Calculations on Hf2 O8 Si1 Sn1 (space group C2/m) with M05-2X yield a calculated direct band gap of 7.319 eV.
With HSE06+D3, we obtain for OsO4 (space group I-42m) (at 2 GPa) a calculated direct band gap of 4.665 eV.
Calculations on Br1 H1 O1 Rb2 (space group P2<sub>1</sub>/m) with HSE yield a calculated direct band gap of 5.000 eV.
Calculations on SrSe (space group Fm-3m) (on the lattice of BaSe) with optB88-vdW yield a calculated direct band gap of 2.372 eV. In experiments on unstrained SrSe (NaCl type, Fm-3m), the smallest direct gap is 4.47 eV (single crystal, 2 K, direct gap at X point).
With HISS, we obtain for Al1 As1 Ga3 N3 (space group R3m) a calculated direct band gap of 0.755 eV.
Calculations on gallium telluride (GaTe) (space group Fmm2) (at the lattice parameters of AlTe) with rev-vdW-DF2 yield a calculated direct band gap of 0.680 eV. Experiment gives GaTe (P63/mmc) a smallest direct gap of 1.45 eV (film, optical transmission).
With PBEsol+D3(BJ), we obtain for H2 N1 Na1 (space group P-42<sub>1</sub>m) (-1% (001) biaxial strain) a calculated direct band gap of 2.839 eV.
Calculations on Li2 P1 Tl1 (space group Fm-3m) with r2SCANh yield a calculated direct band gap of 0.380 eV.
With sX-LDA, we obtain for ZnSbS3 (space group C2/m) a calculated direct band gap of 0.726 eV.
Calculations on Ag2 K1 O3 P1 S1 (space group Cm) with HSE yield a calculated direct band gap of 3.061 eV.
Calculations on Al1 B3 N4 (space group P-43m) (under uniaxial strain of +3% in the [111] direction) with CAM-B3LYP yield a calculated direct band gap of 8.262 eV.
With HSE, we obtain for Li4Cl3Br (space group Pm-3m) (+1.2% biaxial strain in the (001) plane) a calculated direct band gap of 7.194 eV, an E(ε) − E(0) of 0.842 meV/atom and a direction-averaged in-plane stress σ<sub>ip</sub> (positive for tension) of 0.615 GPa.